Simulation summary

formula	symmetry	case	functional	remark	result	experiment
Ir6ZnAl5	Cmmm	-	PET-MAD-S 1.6 (machine-learned potential)	-	softest optical mode frequency at q = 0 (negative if unstable) 99.04 cm-1	-
NbAu3	Pmmn	-	r²SCAN	-	V/N 17.4 Å³ per atom	-
Mg2Pb3Se4Te	Imm2	-	LDA	doubtful: it includes the strain energy of another functional's geometry	heat of formation -0.57 eV per atom	-
BaCaTi2O6	Amm2	-	r²SCAN	-	heat of formation -3.44 eV per atom	-
ScBi3Se4Te2	Cm	-	r2SCAN+D3(BJ)	doubtful	hole effective mass mh* harmonically averaged over directions 0.527 m₀	-
MoC	P6_3/mmc	-	MACE-MPA-0 (machine-learned potential)	-	E − E(WC-type) 249.4 meV per atom	-
IrCo2NiGe4	Pm	-	MACE-MPA-0 (machine-learned potential)	-	heat of formation -0.27 eV per atom	-
CsCuAs	C2/m	-	r2SCAN+D3(BJ)	-	V/N 30.4 Å³ per atom	-
Ag6Bi2SC4O16	Fd-3	on the lattice of Na6Bi2SC4O16	r²SCAN	-	mean nearest-neighbour distance 1.617 Å; average Ag-site bond length (6 nearest neighbors) 2.419 Å	-
CuZnInO3	P3m1	-	rev-vdW-DF2	-	V/N 11.5 Å³ per atom	-
Ag2CaCl4	C2/m	-	GFN1-xTB (tight binding)	doubtful: it relaxed to a cell whose proportions differ from the given one's by over 8%	vt (polycrystal) 1.496 km s⁻¹; θD from the mean sound velocity 175.0 K	-
Pd4Mg3Al	P4/mmm	P4/mmm order with 33% unlike pairs	HSE12s	-	electronic density of states near the Fermi level (within about 0.4 eV) 0.296 states/eV per atom	-
Cs3TaO4	Imm2	-	r²SCAN	-	V/N 26.3 Å³ per atom	-
Cu12Zn3Sn	P4/mmm	at 4 GPa	r²SCAN	-	relative volume variation -2.598 %	-
Ba2CuO3	Immm	-	SCAN	-	V/N 16.9 Å³ per atom	-
ScB3N4	P-43m	P-43m order	HSE06	-	calculated bandgap energy 4.22 eV	-
Heusler TaCo2Al	-	-2% biaxial strain in the (110) plane	GGA-PBEsol	-	mL (most magnetic element) 0.050 μ_B; average in-plane stress (tensile positive) -8.917 GPa	-
Ti6NiBi2	P-62m	-	r²SCAN	-	V/N 18.3 Å³ per atom	-
N	Immm	at 4.5 GPa	TASK	-	calculated bandgap energy 7.50 eV	N2 (Pa-3): optical gap 8.5 eV (film, 6 K, VUV absorption)
Mg4SSe2Te	I-42m	-	r²SCAN	-	V/N 26.9 Å³ per atom	-
ZrSe2O6	P-3m1	+3% biaxial strain in the (0001) plane	MACE-MPA-0+D3(BJ) (machine-learned potential)	-	V/N 16.5 Å³ per atom	-
MnP-type NiSi	Pnma	+1.8% shear strain between [001] and [100]	LDA	-	electronic density of states near the Fermi level (within about 0.2 eV) 0.277 states/eV per atom	-
Rh2Al2Si	P-3m1	-	r²SCAN	-	C33 302.0 GPa; C44 93.82 GPa; VRH Poisson's ratio 0.311; longitudinal wave speed cL in a polycrystal 6.654 km s⁻¹; vt (polycrystal) 3.483 km s⁻¹; θD from the mean sound velocity 472.7 K	-
Ti4ReCo	Cmmm	-	r²SCAN	-	electronic density of states near the Fermi level (within about 0.2 eV) 1.186 states/eV per atom; G_VRH 76.37 GPa; E_Hill 198.5 GPa; VRH Poisson's ratio 0.299; longitudinal wave speed cL in a polycrystal 5.744 km s⁻¹; vt (polycrystal) 3.074 km s⁻¹	-
Ba2PtCu	R3m	-0.75% biaxial strain in the (0001) plane	optB88-vdW	-	electronic density of states near the Fermi level (within about 0.2 eV) 0.891 states/eV per atom; average band velocity magnitude at EF 3.177 10⁵ m/s; E_strain 0.700 meV per atom; average in-plane stress (tensile positive) -0.544 GPa	-
Rh2Sn3Pb	Fmm2	-	HSE06	-	electronic density of states near the Fermi level (within about 0.2 eV) 0.316 states/eV per atom; G_VRH 49.15 GPa; E_Hill 129.5 GPa; VRH Poisson's ratio 0.318; longitudinal wave speed cL in a polycrystal 4.156 km s⁻¹; vt (polycrystal) 2.149 km s⁻¹	-
anticotunnite Mg2Ge	-	-0.8% biaxial strain in the (001) plane	CHGNet 0.3.0 (machine-learned potential)	-	V/N 20.4 Å³ per atom	-
GeSn4S7Se3	P3m1	on the lattice of ZrSn4S7Se3	HSE06	-	calculated bandgap energy 0.85 eV	-
CaTiF5	C2/c	-	r²SCAN	-	heat of formation -3.91 eV per atom	-
AgAu7CuSn2	Cm	-2.25% uniaxial strain along [100]	HSE06	-	electronic density of states near the Fermi level (within about 0.4 eV) 0.268 states/eV per atom; E_strain 0.789 meV per atom; longitudinal stress in uniaxial tension (+) or compression (−) -0.700 GPa	-
Ga7AlSe5S3	P3m1	-	rev-vdW-DF2	-	hole effective mass mh* harmonically averaged over directions 0.301 m₀	-
Cr2Co5Ni	I4/mmm	-	r²SCAN	-	net spin moment 1.70 μ_B/atom	-